Computed values

| Formula | Symmetry | System | Theory | Theoretical minimum direct band gap [eV] | experimental value |
|---|---|---|---|---|---|
| RuMg$_2$H$_6$ | Fm$\bar{3}$m | (111) face, 15.2 Å thick film | hybrid DFT (HSE06) | 4.492 | - |
| MgAs$_2$ | - | (001) thin film, thickness of about 8 Å, with substitution of the outermost As by Bi | hybrid DFT (HSE06) | 1.627 | - |
| ordered Hf$_{0.5}$Zr$_{0.25}$Ti$_{0.25}$Se$_2$ | P2/m | two-dimensional (2D) nanosheet, 1-layer | HISS+SOC | 1.012 | - |
| TaInO$_4$ | Cmmm | (100) face, 13.5 Å thick film | HISS | 2.879 | - |
| ordered In$_2$S$_{1.5}$Se$_{1.5}$ | C2 | (100) face, 4.9 Å thick film | HSEsol | 1.538 | - |
| Cs2K2HgSb2 | R-3m | (11-20) surface, 9.1 Å film | hybrid DFT (HSE06) | 0.929 | - |
| ZrSnS$_3$ | Pnma | (010) face, 5.5 Å thick film | DFT (PBEsol) | 1.482 | bulk ZrSnS3 (Pnma): band gap = 1.21 eV (powder, optical measurement) |
| HfY$_2$MgO$_6$ | P2$_1$/c | (010) face, 11.3 Å thick film | HISS | 5.380 | - |
| SnCu$_2$Tl$_2$Se$_4$ | Fmm2 | (110) face, 8.0 Å thick film | HISS | 1.958 | - |
| In$_2$S$_3$ | Cm | two-dimensional (2D) nanosheet, 3 ML | mTASK | 2.431 | bulk In2S3 (β, I41/amd): smallest direct gap = 2.03 eV (300 K, optical) |
| ScBiO3 | P21/c | (001) surface, 7.5 Å film | DFT (PBEsol) | 3.353 | - |
| ordered Mg$_{0.5}$Zn$_{0.5}$S$_{0.5}$Se$_{0.5}$ | R3m | (11$\bar{2}$0) face, 8.0 Å thick film | HSE06@PBE | 3.538 | - |
| ordered Si$_{0.5}$Sn$_{0.5}$ | P4$_3$22 | - | hybrid DFT (HSE06) | 0.567 | - |
| LiRbSe | P4/nmm | (100) face, 11.4 Å thick film | DFT (PBEsol) | 2.126 | - |
| ordered Sn$_{0.5}$Ge$_{0.5}$O$_2$ | I4$_1$md | (100) face, 9.8 Å thick film | hybrid DFT (HSE06) | 2.615 | - |
| ZnCaAs | C2/m | (010) face, 4.2 Å thick film | DFT (LDA) | 0.670 | - |
| ordered Sc$_{0.2}$In$_{0.6}$Ga$_{0.2}$N | R3m | - | hybrid DFT (HSE06) | 1.431 | - |
| WCa$_2$O$_5$ | C2 | - | HSEsol | 5.329 | - |
| ordered Hf$_{0.25}$Zr$_{0.25}$Ti$_{0.5}$S$_2$ | C2/m | two-dimensional (2D) nanosheet, 1-layer | TASK | 1.067 | - |
| Cs3H2F | Immm | (001) surface, 19.6 Å film | HISS+SOC | 3.805 | - |
| In2AlAs3 | P63mc | (10-10) surface, 10.9 Å film | hybrid DFT (HSE06) | 1.422 | - |
| NaIBr$_2$ | P6$_3$/mmc | (11$\bar{2}$0) face, 4.6 Å thick film | hybrid DFT (HSE06) | 3.098 | - |
| ordered Cd$_{0.75}$Hg$_{0.25}$Te | P3m1 | (11$\bar{2}$0) face, 9.2 Å thick film | HISS | 2.362 | Cd0.75Hg0.25Te (alloy, F-43m): optical gap = 1.03 eV (film, electrodeposited, annealed at 300 C, optical absorption) |
| Ga$_3$N$_2$P | Imm2 | - | DFT (r2SCAN) | 0.599 | - |